First-principles data

CrCl2 (chromium dichloride) (space group Pnn2)
functional: DFT-PBE
maximum local spin moment: 3.880 μB
observed: CrCl2 (distorted rutile, Pnnm): ordered moment 3.86 μB (for Cr)

GaAlP2 (space group P-4m2), +3% uniaxial strain along [100], other dimensions held
functional: SevenNet-0 (machine-learned potential)
E_strained − E_unstrained: 7.100 meV per atom
σ_uniaxial (tensile > 0): 3.637 GPa

ScAlNb2O8 (space group C222), +2.4% biaxial strain in the (010) plane
functional: DFT-r2SCAN
E_strained − E_unstrained: 13.69 meV per atom
average in-plane normal stress (+ tensile, − compressive): 7.585 GPa

RuCS (space group Pmn21), -1.2% biaxial strain in the (100) plane
functional: DFT-PBEsol
density of states within about 0.2 eV of the Fermi energy: 0.242 states/eV per atom

MnS (manganous sulfide) (space group Cmc21), -0.5% uniaxial strain along [001]
functional: DFT-PBEsol
longest Mn bond length in the first coordination shell: 2.330 Å
strain averaged over the two transverse directions: 0.202 %

tetrataenite (NiFe), at 20 GPa
functional: DFT-PBE
relative change in volume ΔV/V0: -8.383 %

Ta4Al3C6 (space group P63/mmc)
functional: MACE-MPA-0 (machine-learned potential)
lowest zone-center optical phonon frequency (negative if imaginary): 29.43 cm^-1

CrGa4 (space group Immm)
functional: DFT-PBE
remark: not the ground state
heat of formation: 0.15 eV/atom

PtLi3Sn4 (space group P2/m)
functional: rVV10
density of states within about 0.2 eV of the Fermi energy: 0.401 states/eV per atom

Li2TaNbO6 (space group R-3), -1% biaxial strain in the (0001) plane
functional: PET-OMat-S (machine-learned potential)
atomic volume: 10.8 Å³/atom

rock-salt PbTe (space group Fm-3m)
functional: WC
remark: without LO-TO splitting
highest-frequency Γ mode without LO–TO splitting: 44 cm^-1
observed: highest zone-centre phonon 18 cm⁻¹ (rock salt, 5 K, optical spectroscopy)

Ba2FeNbO6 (barium ferroniobate) (space group P4/mmm), -3% biaxial strain in the (110) plane
functional: DFT-PBEsol
remark: not the ground state
density of states within about 0.2 eV of the Fermi energy: 0.272 states/eV per atom
spin polarization near EF: -35.78 %
maximum local spin moment: 3.082 μB
E_strained − E_unstrained: 20.99 meV per atom
average in-plane normal stress (+ tensile, − compressive): -8.617 GPa

TiTaWMo (space group Cmm2), -1.6% biaxial strain in the (010) plane
functional: EAM (force field)
atomic volume: 16.4 Å³/atom

Ba2ZrTiO6 (space group P4/mmm)
functional: DFT-r2SCAN
remark: doubtful
harmonic mean of the directional hole effective masses: 1.202 m₀

Pt8GeSi7 (space group Cm)
functional: LAK
density of states within about 0.4 eV of the Fermi energy: 0.242 states/eV per atom

Ni4N (tetranickel nitride) (space group Pm-3m), +1% biaxial strain in the (110) plane
functional: DFT (LDA)
density of states within about 0.2 eV of the Fermi energy: 1.556 states/eV per atom
spin polarization near EF: -33.71 %
maximum local spin moment: 0.566 μB
E_strained − E_unstrained: 1.729 meV per atom
average in-plane normal stress (+ tensile, − compressive): 3.001 GPa

B2 YMg (space group Pm-3m)
functional: optB86b-vdW
remark: without LO-TO splitting
highest-frequency Γ mode without LO–TO splitting: 227 cm^-1

YBi2FeO6 (space group R3)
functional: DFT-PBE
heat of formation: -1.76 eV/atom

Pb2HgSeTe2 (space group P3m1)
functional: DFT-PBEsol
remark: doubtful
effective mass of electrons: 0.09 m₀

Li2BiNbO6 (space group R-3)
functional: SevenNet-l3i5 (machine-learned potential)
remark: without LO-TO splitting
highest-frequency Γ mode without LO–TO splitting: 724 cm^-1

ZrFe6Ge6 (space group P6/mmm), +2.4% biaxial strain in the (11-20) plane, other dimensions held
functional: DFT-PBEsol
magnetic moment: 0.80 Bohr magnetons per atom

GeSi11 (space group C2), +2.25% shear strain between [100] and [010]
functional: SCAN
theoretical bandgap: 0.67 eV

Cu3Sn (space group P63/mmc), +3% uniaxial strain along [1-100]
functional: DFT (LDA)
remark: doubtful: the k-mesh, or the interpolation on it, may be too coarse
E_strained − E_unstrained: 2.476 meV per atom

AgScO2 (space group P3m1)
functional: DFT-PBE
heat of formation: -1.93 eV/atom